r²SCAN run on tetragonal Au2CuZn in P4/mmm, No. 123 finished: calculated band gap = 0.00 eV
PBEsol0 run on rhombohedral ordered Mg0.4Cd0.2Zn0.4Te in R3m, No. 160 finished: calculated smallest direct gap = 2.759 eV
r²SCAN run on trigonal Ti6N2O in P-31m, No. 162 finished: volume = 12.3 Å³ per atom
HSE12 run on hexagonal Y3Sc3PtSi2 in P-62m, No. 189 finished: density of states within about 0.2 eV of the Fermi level = 0.984 states/eV per atom
SevenNet-0 (machine-learned potential) run on orthorhombic Nb2Cu3 in Immm, No. 71 finished: bulk modulus = 151 GPa
HSE06 run on cubic Mg2LuAg in F-43m, No. 216 (remark: without LO-TO splitting) finished: highest zone-center phonon frequency = 246 cm⁻¹
MACE-MPA-0 (machine-learned potential) run on monoclinic ordered Ba0.5Ca0.5CuAs0.5P0.5 in C2/m, No. 12 finished: volume = 21.9 Å³ per atom
OFR2 run on Ti2AgNiAl2 in P-6m2 finished: formation energy = -0.31 eV per atom
MACE-MPA-0 (machine-learned potential) run on tetragonal NbPd2Zn in I4/mmm, No. 139 finished: volume = 15.6 Å³ per atom
HISS run on BeZn3S2Se2 in Pm finished: volume = 19.7 Å³ per atom
r²SCAN run on hexagonal MnAl5 in P-62m, No. 189, biaxial ε∥ = +0.5%, (0001) plane finished: volume = 14.2 Å³ per atom
MACE-MPA-0 (machine-learned potential) run on tetragonal TaRu2Al3 in P4mm, No. 99 finished: bulk modulus = 192 GPa
LDA run on L10 TaIr, uniaxial [100] strain of +1% finished: density of states within about 0.2 eV of the Fermi level = 0.712 states/eV per atom, mean Fermi velocity = 6.554 10⁵ m/s, energy relative to the unstrained cell = 1.837 meV/atom, uniaxial stress, positive in tension = 3.751 GPa
PET-OMAD-S (machine-learned potential) run on CaMg2NAs in P4/mmm (remark: without LO-TO splitting) finished: highest zone-center phonon frequency = 521 cm⁻¹
r²SCAN run on InGa2Sb3 in P63mc (remark: doubtful) finished: lattice thermal conductivity along the c axis at 300 K = 9.678 W/(m K)
optB88-vdW run on triclinic H2GaBr5 in P1, No. 1 finished: volume = 27.1 Å³ per atom
PET-OMat-S (machine-learned potential) run on L12 TiCo3 (remark: without LO-TO splitting) finished: highest zone-center phonon frequency = 289 cm⁻¹
PBEsol run on triclinic ordered Si0.5Ge0.5O2 in P1, No. 1, 6 GPa finished: calculated smallest direct gap = 4.411 eV
PBEsol run on cubic ordered MgS0.25Se0.75 in Pm-3m, No. 221, 6 GPa finished: volume = 18.1 Å³ per atom
r²SCAN run on rhombohedral RbMgZnBO3Br2 in R3, No. 146, at the lattice parameters of KMgZnBO3Br2 finished: lowest optical phonon at the zone centre (negative if imaginary) = 27.11 cm⁻¹
optB86b-vdW run on trigonal ZrNbVN3 in P-3m1, No. 164 finished: formation energy = -1.39 eV per atom
SevenNet-0 (machine-learned potential) run on B4AlSb3As2 in Imm2 finished: elastic Debye temperature = 334.5 K
r²SCAN run on monoclinic ordered MgS0.6Se0.4 in Cm, No. 8, biaxial ε∥ = +1.2%, (001) plane finished: longest distance from Mg to its first shell of neighbours = 2.584 Å, strain normal to the (001) plane = -1.448 %
r²SCAN run on wolframite-type indium vanadate in P2/c, No. 13, biaxial ε∥ = -3%, (001) plane (remark: without LO-TO splitting) finished: highest zone-center phonon frequency = 866 cm⁻¹ [measured: unstrained InVO4 (Cmcm): highest zone-centre phonon 918 cm⁻¹ (Raman)]
HSE06+D3(BJ) run on orthorhombic ZnSbI in Cmcm, No. 63 finished: calculated band gap = 1.18 eV
PBEsol run on tetragonal ordered MnAl0.75Ga0.25Ge in I4mm, No. 107 (remark: without LO-TO splitting) finished: highest zone-center phonon frequency = 349 cm⁻¹
MACE-MPA-0 (machine-learned potential) run on tetragonal BaLaAuO4 in I4mm, No. 107, at the lattice parameters of BaLaCuO4 (remark: without LO-TO splitting) finished: highest zone-center phonon frequency = 797 cm⁻¹
PBEsol+SOC run on tetragonal PdFeOTe in P4/nmm, No. 129, uniaxial [110] strain of -1.5% finished: density of states within about 0.2 eV of the Fermi level = 0.789 states/eV per atom, largest spin moment on one atom = 2.794 μB, largest orbital moment on one atom, in size = 0.076 μB
HSE06 run on orthorhombic Sc2S2Se in Immm, No. 71 finished: calculated smallest direct gap = 2.603 eV
HSE06 run on NaAgGa2S2Te2 in C2 finished: calculated smallest direct gap = 2.227 eV, hole mass (harmonic mean over directions) = 0.489 m_e, shear modulus (Hill average) = 15.62 GPa, Young's modulus (Hill average) = 40.82 GPa, Poisson's ratio (Hill average) = 0.306, longitudinal speed of sound in a polycrystal = 3.491 km/s
PBEsol run on trigonal Mn2NiPt9 in P-3m1, No. 164, biaxial ε∥ = +2.4%, (0001) plane finished: net magnetic moment = 0.78 μB per atom
r²SCAN+D4 run on tetragonal LaLuCu2O2Se2 in P4mm, No. 99, uniaxial [100] strain of -0.8% finished: energy relative to the unstrained cell = 0.499 meV/atom, uniaxial stress, positive in tension = -1.193 GPa